First-principles data

Crystal  Symmetry  System  Method  Remark  Result  measured
HgMgSe4Zn2  I-42m  interstitial Co  r²SCAN+rVV10  may include the filling of a band  binding energy of one added Co atom -2.41 eV  -
(111)-oriented fluorite-type CoSi2 surface  -  -  RPBE  on (111), N next to Si, H to Co  barrier to splitting gaseous NH3 in RPBE 0.57 eV; barrier to splitting adsorbed NH3 in RPBE 0.91 eV; transition-state energy for splitting NH3 in RPBE 0.57 eV  -
Ca3O6Te  R-3  -  PBEsol  -  net magnetic moment 0.00 μB/atom  -
As15O24Y  Pm  -  HSE06  -  calculated band gap 3.44 eV  -
BF8Sb  Cmcm  -  r2SCAN  -  volume 14.0 Å³/atom  -
O3V2  C2/c  -  r2SCAN  -  bulk modulus 201 GPa  O3V2 (R-3c): bulk modulus 175 GPa (powder, X-ray diffraction under hydrostatic compression)
(11-3)-oriented FeMnO6Y2 surface  P21/c  -  r2SCAN  -  surface energy 1.26 J/m2  -
ordered Ga1.75Al0.25O3  P-1  -  r²SCANh  -  volume 10.2 Å³/atom  -
Fe2Ga3Mn4  I4/mmm  -  r2SCAN  -  density 7.27 g/cm³; energy above competing phases 83 meV/atom; cohesive energy 3.51 eV/atom; states at Fermi level 0.47 per eV per atom  -
BaCrReO6  P312  -  r²SCAN+U  -  density 5.94 g/cm³; energy above competing phases 41 meV/atom  -
La3MgN  Pm-3m  -  r²SCAN+rVV10  -  formation energy -0.73 eV/atom  -
Ba3MgNb2O9  P63/mmc  -  r2SCAN  -  net magnetic moment 0.00 μB/atom  -